Benchmark for C14H20O8 (C2)

Volume: expt.: 8.98 Å³/atom (298 K, diffraction) | calculated: r2SCAN+rVV10 8.45 Å³/atom